Zr$_3$MoCdAl$_2$ in Pmmm, #47 / DFT (r2SCAN) / density: 6.70 g/cm³ / energy above competing phases: 96 meV/atom / cohesive energy: 4.70 eV/atom / states at Fermi level: 0.52 per eV per atom
Mn$_4$As$_2$S in Pmmn, #59 / DFT (r2SCAN) / volume: 20.7 Å³ per atom
NaLuAg6O8 in Pm-3 / DFT (r2SCAN) / mass that the first step gives off as O2: 1.6 %
CdCl2-type cadmium bromide / hybrid DFT (HSE06) / calculated least direct gap: 4.19 eV [experimental value: optical gap 4.96 eV (lowest exciton absorption band)]
Tl$_2$GeTe$_5$ in I4/mcm, #140, no spin / r²SCAN+rVV10 / shear modulus: 11.2 GPa / Young's modulus: 29.3 GPa
Sr$_2$NiPoO$_6$ in P2$_1$/c, #14 / r²SCAN+U / volume: 13.2 Å³ per atom
Pb2CoTaO6 in #225 / DFT (r2SCAN) / volume: 12.0 Å³ per atom
CaLuNi8B2 in P6/mmm / DFT (r2SCAN) / energy of formation: -0.38 eV per atom
CsCl-type cesium bromide / HSEsol / calculated least direct gap: 5.63 eV / density: 4.61 g/cm³ [experimental value: band gap 7.3 eV, density 4.44 g/cm³ (Tl-activated scintillator)]
BaCu$_2$ in P6/mmm, #191 / DFT (r2SCAN) / calculated band gap: 0.00 eV
OsSiSe in P2$_1$/c, #14 / DFT (r2SCAN) / density: 9.88 g/cm³ / energy above competing phases: 129 meV/atom / cohesive energy: 5.36 eV/atom
NpCoB$_4$ in Pbam, #55, no spin / DFT (r2SCAN) / volume: 9.1 Å³ per atom
Cu$_2$FeSiS$_4$ in Pmn2$_1$, #31 / DFT (r2SCAN) / density: 3.94 g/cm³ / energy above competing phases: -11 meV/atom / cohesive energy: 4.19 eV/atom [experimental value: density 3.85 g/cm³ (orthorhombic, calculated from X-ray cell)]
CaTi$_2$O$_4$ in Cmcm, #63 / DFT (r2SCAN) / volume: 10.7 Å³ per atom [experimental value: volume 10.87 Å³/atom (diffraction)]
NiMoF$_6$ in R-3, #148 / r²SCAN+U / volume: 12.9 Å³ per atom
KHgF3 in R3c / DFT (r2SCAN) / volume: 17.4 Å³ per atom [experimental value: KHgF3 (Cmmm): volume 17.15 Å³/atom (diffraction)]